Formula & Space group & Case & experiment & Theory & Remark & Result \\
\hline
orthorhombic Ca₃SrSi₈ & C222 & -3.6% [010] uniaxial strain, lateral dimensions fixed & - & DFT-PBEsol & - & D(E) averaged from about 0.4 eV below to about 0.4 eV above EF 0.282 states/eV per atom; E(ε) − E(0) 15.51 meV atom⁻¹; applied uniaxial stress (σ > 0 for tension) -6.846 GPa \\
orthorhombic VMoP₂ & Imm2 & - & - & MACE-MPA-0 (machine-learned potential) & - & average volume per atom 13.5 Å3/atom \\
trigonal Pd₂Co₅Ni & P3m1 & biaxially strained by -1.5% in the (0001) plane & - & DFT (LDA) & - & strain component in the direction normal to (0001) 1.093 % \\
rhombohedral Al₂YLuO₆ & R32 & under 1.5 GPa pressure & - & DFT-PBE & - & harmonic average of the effective mass of holes over crystal directions 0.915 m_e \\
trigonal InScN₂ & P3m1 & - & - & DFT-HSE06 & - & calculated bandgap 2.36 eV \\
hexagonal Pt₃Ti₃GeSi₂ & P6̄ & applied [11̄00]–[0001] shear of +3.38% & - & DFT-PBE & - & calculated bandgap 0.00 eV \\
hexagonal Cd₂Zr & P6₃/mmc & - & - & optB88-vdW & - & average volume per atom 21.0 Å3/atom \\
2H-silicon carbide & - & - & band gap 3.3 eV (2H, indirect) & rSCAN & - & calculated bandgap 2.71 eV \\
triclinic AsNbO₄ & P1̄ & - & - & DFT-r2SCAN & without LO-TO splitting & top zone-centre optical mode 928 cm⁻¹ \\
tetragonal cadmium oxide & P4₂/mnm & - & CdO (Fm-3m): volume 12.94 Å³/atom (diffraction) & DFT (LDA) & - & average volume per atom 16.4 Å3/atom \\
tetragonal Nb₃Hf & P4/mmm & - & - & DFT-PBE & - & D(E) averaged from about 0.2 eV below to about 0.2 eV above EF 1.496 states/eV per atom; Fermi velocity averaged over the Fermi surface 4.136 10⁵ m/s \\
orthorhombic MnLaGe₂O₇ & Cmme & - & - & PBE+U & - & magnetic moment per atom 0.00 μB per atom \\